Compound  Space group  Case  lab value  Theory  Result
CdZnSnO₄  Pmma  -2% [001] uniaxial strain  -  r2SCAN  elastic strain energy 2.059 meV/atom; uniaxial stress (+ tensile, − compressive) -2.413 GPa
Nb₂WMo₄  Fmm2  P = 2 GPa  -  LDA  density of electronic states g(E) within roughly 0.2 eV on either side of the Fermi level 0.556 states/eV per atom
V₃GaC₂  P6₃/mmc  -  -  revTPSS  density of electronic states g(E) within roughly 0.4 eV on either side of the Fermi level 0.533 states/eV per atom
Zn₃SnSe₂Te₂  R3m  -  -  r2SCAN  mean atomic volume 23 Å^3/atom
WAlF6  Fm-3m  -  -  r2SCAN  formation energy -2.7 eV atom⁻¹
Ca2AgSbS4  Imma  Imma order with 62% unlike pairs  -  r2SCAN  mean atomic volume 22 Å^3/atom
PtSCl2  P-1  +2.4% biaxial strain in the (100) plane, other dimensions held  -  TASK  calculated minimum direct energy gap 2.407 eV
HfTi₂SiC₄  P3m1  -  -  LAK  formation energy -0.3 eV atom⁻¹
C₁₂H₈AgN₅O₃  C2  P = 2 GPa  C12H8AgN5O3 (C2) at ambient pressure: volume 11.46 Å³/atom (293 K, diffraction)  HSE06+D3(BJ)  mean atomic volume 10 Å^3/atom
SnReS₄  C2/m  -  -  rVV10  mean atomic volume 21 Å^3/atom
Eu₂BiSb₂  Immm  -  -  PET-OMat-S (machine-learned potential)  bulk modulus B0 40 GPa
Pt₂Cu₃Al₅  P4/mmm  +2.4% [110] uniaxial strain  -  r2SCAN  mean lateral strain ε_lat -0.751 %
zinc aluminate spinel  -  -1% [110] uniaxial strain  unstrained ZnAl2O4 (Fd-3m): volume 9.44 Å³/atom (diffraction)  HSE06  mean atomic volume 9 Å^3/atom
La₂Ni₄ZnGa₃  P4̄m2  -  -  LDA  density of electronic states g(E) within roughly 0.2 eV on either side of the Fermi level 0.786 states/eV per atom
La2Au3AlSn4  P-4m2  -  -  r2SCAN  density of electronic states g(E) within roughly 0.2 eV on either side of the Fermi level 0.261 states/eV per atom
MnFe₃Al₄  P4/mmm  -  -  optPBE-vdW  mean atomic volume 12 Å^3/atom